Simulation summary

DFT-PBEsol run on Cd₂Sn₃O₈ (space group C2/m), at 1.5 GPa finished: lowest optical phonon at the zone centre (negative if imaginary) = 91.64 cm⁻¹
DFT-r2SCAN run on Ag (space group R3̄m) finished: volume = 17.3 Å³ per atom [experiment: Ag (Fm-3m): volume = 17.05 Å³/atom (293 K, diffraction)]